As2LaPd2 (I4/mmm, tetragonal) | GGA-PBE | D(E) averaged from about 0.2 eV below to about 0.2 eV above E_F: 0.328 states/eV per atom
Ge2NiPd (Pmn21, orthorhombic), biaxially strained by -2.4% in the (010) plane | optB86b-vdW | D(E) averaged from about 0.2 eV below to about 0.2 eV above E_F: 0.277 states/eV per atom | strain-induced change in total energy: 7.029 meV per atom | average of the two in-plane principal stresses (tension taken as positive): -3.144 GPa
O6Pb2SbV (Pmm2, orthorhombic), uniaxially strained by +1% along [010] | GGA-PBEsol | D(E) averaged from about 0.2 eV below to about 0.2 eV above E_F: 0.305 states/eV per atom | degree of spin polarisation around E_F: 81.40 % | maximum local spin moment: 1.139 Bohr magnetons | strain-induced change in total energy: 0.642 meV per atom | uniaxial tensile stress (negative in compression): 1.659 GPa
FeB (iron monoboride) (Pnma, orthorhombic), uniaxial strain ∥ [100]: -4.5%, transverse dimensions constant | MS2 | D(E) averaged from about 0.2 eV below to about 0.2 eV above E_F: 0.500 states/eV per atom | degree of spin polarisation around E_F: -68.58 % | maximum local spin moment: 1.134 Bohr magnetons [experimental value: unstrained FeB (Pnma): ordered moment 1.1 μB (for Fe, 4 K, magnetisation)]
Se4SnZr (P2/m, monoclinic), in the TiSnSe4 lattice | r²SCAN+rVV10 | D(E) averaged from about 0.2 eV below to about 0.2 eV above E_F: 0.189 states/eV per atom
Ru2CoCu (Pmm2) | DFT-LDA | D(E) averaged from about 0.2 eV below to about 0.2 eV above E_F: 1.200 states/eV per atom | Fermi velocity averaged over the Fermi surface: 2.527 10⁵ m/s | degree of spin polarisation around E_F: -23.13 % | maximum local spin moment: 1.294 Bohr magnetons
WS2 (tungsten(IV) sulfide), freestanding sheet, ε = +6% along the shortest lattice translation, zero transverse strain | GGA-PBE | D(E) averaged from about 0.2 eV below to about 0.2 eV above E_F: 0.372 states/eV per atom | strain-induced change in total energy: 28.41 meV per atom | uniaxial membrane stress (negative in compression): 4.622 N/m
Ca2MnO6Ti (P4/mmm, tetragonal), pressurized to 8 GPa | revPBE (remark: not the ground state; doubtful) | D(E) averaged from about 0.2 eV below to about 0.2 eV above E_F: 0.047 states/eV per atom | degree of spin polarisation around E_F: 98.69 %
Co3NiGeSi3 (Pm), on the lattice of Pt3NiGeSi3 | DFT-LDA | D(E) averaged from about 0.2 eV below to about 0.2 eV above E_F: 0.607 states/eV per atom
rock-salt AgF (Fm-3m) | rSCAN (remark: doubtful) | D(E) averaged from about 0.2 eV below to about 0.2 eV above E_F: 0.065 states/eV per atom
PdSb (palladium monoantimonide) (P63/mmc, hexagonal), initially wurtzite | SCAN | D(E) averaged from about 0.2 eV below to about 0.2 eV above E_F: 0.653 states/eV per atom
Nd2NiSi3 (P-6m2, hexagonal) | GGA-PBEsol | D(E) averaged from about 0.2 eV below to about 0.2 eV above E_F: 1.991 states/eV per atom | degree of spin polarisation around E_F: 60.69 % | maximum local spin moment: 2.954 Bohr magnetons